crystal & space group & system & experiment & method & remark & result \\
\hline
AlZnAsSe & Pmn2$_{1}$, #31 & (010) facet & - & r2SCAN meta-GGA & - & valence band maximum below the vacuum level 5.45 eV \\
ZrNiLa$_{2}$O$_{6}$ & P2$_{1}$/c, #14 & - & - & r²SCAN+U & - & ΔE$_{f}$ -3.32 eV per atom \\
Ga$_{7}$InN$_{8}$ & Cm, #8 & - & - & r2SCAN meta-GGA & - & density 6.26 g/cm3; energy above the lowest-energy combination of other phases 30 meV atom⁻¹; cohesive energy of the solid 4.34 eV per atom \\
MnMg$_{3}$Te$_{4}$ & Pmm2, #25 & - & - & r2SCAN meta-GGA & - & density 3.98 g/cm3; energy above the lowest-energy combination of other phases 10 meV atom⁻¹; cohesive energy of the solid 3.12 eV per atom \\
SnCdCa & P-62m, #189 & - & - & r2SCAN meta-GGA & - & ΔE$_{f}$ -0.59 eV per atom \\
Mn$_{5}$Ge & Cmmm, #65 & - & - & r2SCAN meta-GGA & - & modulus of elasticity in shear 50 GPa; Young's modulus of elasticity 123 GPa \\
HP-bismuth(III) oxide & P31c, #159 & (10-10) facet & - & r2SCAN meta-GGA & - & valence band maximum below the vacuum level 5.57 eV \\
Mg2TeSe & R3m & - & - & r2SCAN meta-GGA & - & mean atomic volume 29.9 Å³ per atom \\
Ba$_{2}$OTe & P4/nmm, #129 & (001) facet & - & r²SCAN+rVV10 & - & specific surface energy 0.19 J/m^2 \\
AuNiGe$_{2}$ & P-3m1, #164 & - & - & r2SCAN meta-GGA & - & ΔE$_{f}$ -0.09 eV per atom \\
La$_{2}$Te & I4/mmm, #139 & - & - & r²SCAN, for the best-conducting or the mean polarisation & above a zero of ε1 at 2.90 eV that is too damped to count & energy of the lowest-lying plasmon mode for the most conducting or the mean polarization 11.66 eV \\
ZnCd$_{2}$Hg$_{2}$Te$_{5}$ & I-4m2, #119 & - & - & r2SCAN meta-GGA & - & maximum phonon frequency ω$_{max}$ at the Gamma point (no NAC) 172 1/cm \\
HfSeI & P4$_{2}$/mmc, #131 & - & - & rev-vdW-DF2 & - & density 7.86 g/cm3; energy above the lowest-energy combination of other phases -1 meV atom⁻¹; N(E$_{F}$) 0.42 per eV per atom \\
GaAlN2 & Pna21 & - & - & HISS & - & HISS-predicted energy gap 5.32 eV; calculated smallest vertical gap relative to the band gap E$_{g}$, both from HISS 0.00 eV \\
B$_{2}$S$_{3}$ (boron sulfide) & P2$_{1}$/c, #14 & - & - & r²SCAN+rVV10 & - & net spin moment 0.00 μ_B/atom \\
ZrWO4 & I41/amd & - & - & Boltzmann equation in r²SCAN+U & - & proportion of κ$_{lat}$ due to intermode phonon tunnelling at 300 K (Boltzmann transport, r²SCAN+U) 7.70 %; mean fractional phonon linewidth ⟨Γ/ω⟩ at T = 300 K from r²SCAN+U 2.4 % \\
RuMg$_{5}$ & C2/m, #12 & (001) facet & - & r2SCAN meta-GGA & - & specific surface energy 0.81 J/m^2 \\
BeZnTe$_{2}$ & I-42d, #122 & temperature: 600, bands: hse06, carriers: electrons, doping: 19 & - & AMSET without the carriers' screening of phonons (r²SCAN's bands fitted to HSE06's, with spin-orbit coupling) & - & electron mobility at 600 K (AMSET) 52 cm² V⁻¹ s⁻¹; second-best-axis μ$_{n}$ at 600 K computed with AMSET 70 cm² V⁻¹ s⁻¹; fraction of electron scattering due to polar phonons in the pure crystal at 600 K 91 %; inverse electron lifetime due to polar phonons in the impurity-free crystal at 600 K 71.1 per ps; AMSET carrier mobility at an n-type doping level of 10¹⁹ cm⁻³ and T = 600 K 37 cm² V⁻¹ s⁻¹; electron conductivity σ$_{n}$ at 600 K (10¹⁹ electrons/cm³, AMSET) 60 S/cm \\
Re$_{2}$V$_{3}$Ge & P6$_{3}$/mmc, #194 & - & - & r2SCAN meta-GGA & - & rms Fermi velocity 2.65 10⁵ m/s; a-axis plasma frequency 3.02 eV; Drude plasma frequency for E ∥ b 3.02 eV; Drude plasma frequency for E ∥ c 2.36 eV \\
InCo$_{2}$Y & Pmma, #51 & - & - & r2SCAN meta-GGA & - & mean atomic volume 18.1 Å³ per atom \\
CaB2C6 & Amm2 & - & - & r²SCAN+rVV10 & - & ΔE$_{f}$ -0.20 eV per atom \\
GaCu$_{4}$Ca & P-6m2, #187 & - & - & r2SCAN meta-GGA & - & electrical resistivity due to phonon scattering at 300 K in the direction of highest conductivity, calculated with r²SCAN 5.92 micro-ohm cm \\
MgSnN$_{2}$ (magnesium tin nitride) & Pna2$_{1}$, #33 & temperature: 300, mass of: Sn, mass: 28.1 & - & Boltzmann equation in PET-MAD, on a structure that the potential relaxed and DFT didn't, with Sn's mass set to 28.1 & - & relative coherence contribution to the lattice thermal conductivity at 300 K (BTE, machine-learned potential, mass of one element modified) 0.73 %; Γ$_{4ph}$/Γ$_{total}$ of heat-carrying modes (300 K, MLIP-based BTE, modified mass for one element) 2.7 %; phonon MFP at 50% κ$_{L}$ accumulation at 300 K from the MLIP-based BTE with the atomic mass of one element modified 190.0 nm; a-axis lattice thermal conductivity at 300 K (BTE, machine-learned potential, atomic mass of one element modified) 87.55 W m-1 K-1; b-axis lattice thermal conductivity κ$_{lat}$ at 300 K with mass substitution on one element (machine-learned interatomic potential, phonon BTE) 76.18 W m-1 K-1; c-axis κ$_{L}$ at 300 K (MLIP, phonon BTE, one element's mass modified) 91.00 W m-1 K-1 \\
AlInZr & I4$_{1}$/amd, #141 & (118) facet & - & r²SCAN+rVV10 & - & work function φ 4.25 eV \\
wurtz-stannite GaCd$_{2}$AgS$_{4}$ & - & - & - & phonons at Γ and the response to a field (r²SCAN) & - & low-frequency dielectric constant used as input to AMSET 9.0; effective energy of the polar optical phonons 35 meV \\
La$_{2}$GeCl$_{2}$ & P-3m1, #164 & - & - & r2SCAN meta-GGA & - & mean atomic volume 30.5 Å³ per atom \\
Ni2In-type calcium fluoride & - & - & CaF2 (Fm-3m): cohesive energy = 5.36 eV per atom (heats of formation); CaF2 (fluorite, Fm-3m): density = 3.179 g/cm³ (at STP) & r²SCAN+rVV10 & - & density 3.67 g/cm3; energy above the lowest-energy combination of other phases 177 meV atom⁻¹; cohesive energy of the solid 5.44 eV per atom \\
TlTeF$_{5}$ & Pnma, #62 & - & - & HSE06 hybrid DFT & - & calculated E$_{g}$^dir 6.13 eV \\
SbTe$_{2}$ & P-3m1, #164 & (01-13) facet & - & r²SCAN+rVV10 & - & specific surface energy 0.26 J/m^2 \\
kesterite-type copper zinc germanium selenide & - & - & Cu2ZnGeSe4 (I-42m): volume = 21.73 Å³/atom (diffraction) & r2SCAN meta-GGA & - & mean atomic volume 21.8 Å³ per atom \\
GaMgAgSe$_{3}$ & C222, #21 & gap: own, wavelength: 1550, height: 310 & - & r²SCAN+rVV10, with independent particles & - & maximum principal index of refraction at λ = 1550 nm 2.67 \\
AlSb (aluminum antimonide) & - & - & - & an optimally tuned hybrid (PBE-based, with a spin-orbit correction) & - & calculated E$_{g}$,dir − E$_{g}$,fund (OT hybrid functional) 0.45 eV \\